{"formula": "RhAuS2", "sg": "Pmmm", "xc": "r2SCAN", "ρ_calc [g/cm^3]": 7.82, "formation energy ΔEcp relative to the most competing phases [meV per atom]": 265, "cohesive energy Ec [eV/atom]": 3.93, "DOS at the Fermi level [per eV per atom]": 0.25}
{"formula": "AlNaGe", "sg": "P6_3mc", "case": "temperature: 300", "xc": "Boltzmann equation in PET-MAD, on a structure that the potential relaxed and DFT didn't", "fractional contribution of the wave-like channel to κph at T = 300 K from the BTE using a machine-learning potential (MLP) [%]": 3.25, "relative contribution of four-phonon processes to the scattering of heat-carrying modes at 300 K, from the Boltzmann transport equation with a machine-learned potential [%]": 5.8, "Λ at κ_cum/κL = 0.5 (MLP-based phonon BTE, 300 K) [nm]": 20.5, "a-axis lattice thermal conductivity at 300 K (BTE, machine-learned potential) [W/(m·K)]": 5.41, "bb component of the lattice thermal conductivity tensor at 300 K (BTE with MLIP force constants) [W/(m·K)]": 5.41, "lattice thermal conductivity κL in the c direction at 300 K from the phonon BTE with a machine learning interatomic potential [W/(m·K)]": 5.39}
{"formula": "ZnSnSb2", "sg": "I-42d", "case": "temperature: 300", "xc": "Boltzmann equation in r²SCAN+rVV10", "lattice thermal conductivity (κxx + κyy + κzz)/3 at 300 K (r2SCAN, BTE) [W/(m·K)]": 12.41, "smallest eigenvalue of the κL tensor at 300 K (r2SCAN-BTE) [W/(m·K)]": 11.99, "max-to-min anisotropy ratio of the phonon thermal conductivity at 300 K from r²SCAN BTE calculations": 1.05, "average frequency-normalised phonon linewidth at 300 K (Boltzmann transport, r2SCAN) [%]": 0.82, "fraction of the phonon thermal conductivity carried by interband tunneling at 300 K (r2SCAN BTE) [%]": 1.42, "lab value": "thermal conductivity = 4.1 W/(m K) (polycrystal, 85% dense, 295 K, less the electrons' part, laser flash)"}
{"formula": "Sr2Mg2Cu3Zn12", "sg": "R-3m", "case": "(10-11) surface", "xc": "r2SCAN", "work function φ [eV]": 3.2}
{"formula": "pyrite-type FeF2", "xc": "r2SCAN", "E_f [eV/atom]": -2.3, "lab value": "FeF2 (P42/mnm): formation enthalpy = -705.8 kJ/mol (298.15 K)"}
{"formula": "SnCdP8", "sg": "P-1", "xc": "r²SCANh", "cell volume per atom [Å³ per atom]": 22}
{"formula": "Bi4AgBa3O12", "sg": "Im-3", "xc": "r2SCAN", "smallest principal plasma frequency ħω_p [eV]": 3.86, "intermediate principal plasma energy normalized to the largest": 1, "planar-surface αs [%]": 52, "visible light transmission (VLT) at 10 nm film thickness [%]": 92, "LSPR quality factor −ε′/ε″ (λ = 633 nm)": 0.00, "optical reflectance for 633 nm light [%]": 1}
{"formula": "YSc2Ti3B12", "sg": "P6/mmm", "xc": "PBEsol", "minimum eigenvalue of the electron-phonon resistivity tensor ρe-ph at 300 K [micro-ohm cm]": 6.74, "resistivity anisotropy ρ_max/ρ_min": 1.50, "ρph(77 K) from Ziman's resistivity formula [micro-ohm cm]": 0.24, "relative temperature coefficient of the electron-phonon resistivity, d(ln ρ)/dT, at 300 K [% per K]": 0.545, "Drude scattering time τ at 300 K [fs]": 24.8, "unscreened plasma energy ħω_p calculated with the PBEsol functional [eV]": 5.10}
{"formula": "ordered Na0.5Li0.5VMoO6", "sg": "R3", "xc": "r²SCAN+rVV10", "modulus of rigidity [GPa]": 23, "Young's modulus E [GPa]": 63}
{"formula": "La2Ti2O7", "sg": "P21", "xc": "SCAN", "magnetization M [μ_B/atom]": 0.0}
{"formula": "TiNb6Al", "sg": "R-3m", "case": "(41-50) surface", "xc": "PBEsol", "surface energy [J m-2]": 2.4}
{"formula": "Bi4Se2S", "sg": "R-3m", "xc": "r²SCAN+rVV10", "magnetization M [μ_B/atom]": 0.0}